Simulation summary

formula, space group, system, theory, remark, work function φ [eV], observed
Hf3SSe3Te2, Cm, "freestanding sheet, 2-layer slab", PBE+D3(BJ), -, 4.92, -
Li5Al4 (11-20) surface, P-3m1, slab thickness = 6.7 Å, PBE+D3(BJ), -, 4.00, -
ordered Sc0.5In0.5N, -, "slab model of the (11-20) surface, approx. thickness: 8 Å, orientation: {110} (parent cubic basis), substitution: As for outermost N", DFT-PBEsol, -, 4.33, -
PdNi3, Pmmn, "(100) surface, 6.2 Å film", DFT (LDA), -, 5.40, -
Zr2CN (110) surface, P4/mmm, slab thickness = 4.7 Å, DFT-PBE, -, 2.66, -
TiS2, P-3m1, "freestanding sheet, 3-layer slab", DFT (LDA), -, 6.11, -
HfZr2CN2, Immm, "(001) surface, 14.7 Å film", vdW-DF-cx, -, 2.14, -
HfTa2C3, Immm, "(001) surface, 14.4 Å film", r²SCAN+rVV10, -, 4.26, -
C, R-3m, "freestanding sheet, 3-layer slab", DFT-PBE, -, 4.34, "C (bilayer graphene, P63/mmc): work function 4.69 eV (few layers, 2 layers, 300 K, scanning Kelvin probe microscopy)"
Ru2GaBi (001) surface, P2_1, slab thickness = 15.2 Å, DFT-PBEsol, -, 4.31, -
HgSiCSe, R3m, "freestanding sheet, thickness 1 layer", PBE+D3(BJ), -, 3.98, -
α-YC2 (100) surface, -, slab thickness = 3.6 Å, DFT-r2SCAN, -, 3.45, -
LaNiBN, P4/nmm, "(001) surface, 14.7 Å film", DFT-r2SCAN, -, 2.16, -
VSe2, P-3m1, "freestanding sheet, 3-layer slab", DFT (LDA), not the ground state; doubtful, 5.34, "VSe2 (P-3m1): work function 5 eV (film, 1 layer, 300 K, synchrotron photoemission)"
AgPb, -, "(110) film, about 13 Å thick, with Au for the outermost Ag", BLYP, -, 3.80, -
TiNbO4 (100) surface, I-4m2, slab thickness = 3.9 Å, BLYP, -, 3.60, -